Simulation summary

| compound | space group | system | functional | result | expt. |
|---|---|---|---|---|---|
| SnGe3 | R3m | - | DFT (r2SCAN) | formation energy from the elements 0.05 eV per atom | - |
| orthorhombic MgSiP2 | Pna21, orthorhombic | (010) slab, 8.1 Å slab | hybrid DFT (HSE06) | calculated band gap Eg 2.32 eV | bulk MgSiP2 (chalcopyrite, I-42d): band gap 2.34 eV (UV-vis-NIR transmittance) |
| orthorhombic Cd3WN4 | Pmn21, orthorhombic | - | DFT (r2SCAN) | volume 15.5 Å³/atom | - |
| rhombohedral Al4C3 | - | V_C^× defect (5-fold site), 28-atom host supercell, C-rich regime | DFT (PBE) | ΔEf 2.83 eV | - |